Simulation summary

GGA-PBEsol predicts that epsilon-FeSi [P213] has a bulk modulus K of 239 GPa. In the lab, it shows a bulk modulus of 172 GPa (B20, powder, X-ray diffraction in multianvil apparatus). r²SCAN predicts that Zr2In [P63/mmc] has a bulk modulus K of 104 GPa. r2SCAN+rVV10 predicts that BaO [P63/mmc] has a bulk modulus K of 63 GPa. Measurements on BaO (Fm-3m) find a bulk modulus of 70.7 GPa (298 K, adiabatic). r²SCAN predicts that monoclinic GdAl₂₃Si₆O₄₈ [Pm] has a bulk modulus K of 202 GPa. r²SCAN gives cubic Tl₄Ru₄O₁₃ [F-43m] a bulk modulus K of 150 GPa. r²SCAN predicts that BaAu2O4 [Pnma] has a bulk modulus K of 52 GPa. r²SCAN gives LiSrAs [P-6m2] a bulk modulus K of 42 GPa. r²SCAN gives triclinic CdGe₂O₅ [P-1] a bulk modulus K of 139 GPa. r²SCAN predicts that MnCoB2 [Amm2] has a bulk modulus K of 234 GPa. r²SCAN gives tetragonal Ti₂W₂N₃ [I4/mmm] a bulk modulus K of 327 GPa. r2SCAN+rVV10 gives trigonal Hg₂PdSb₂F₁₈ [P-3] a bulk modulus K of 28 GPa. r²SCAN gives monoclinic InSnF₅ [P2/c] a bulk modulus K of 25 GPa. r²SCAN gives rhombohedral Be₂GeO₄ [R-3] a bulk modulus K of 175 GPa. r²SCAN predicts that trigonal ThAl₂Si₂ [P-3m1] has a bulk modulus K of 93 GPa. r²SCAN gives tetragonal NaFe₄Pt₂ [P4₂/mnm] a bulk modulus K of 114 GPa. r²SCAN predicts that Y3Sc3MoSb2 [P-62m] has a bulk modulus K of 72 GPa.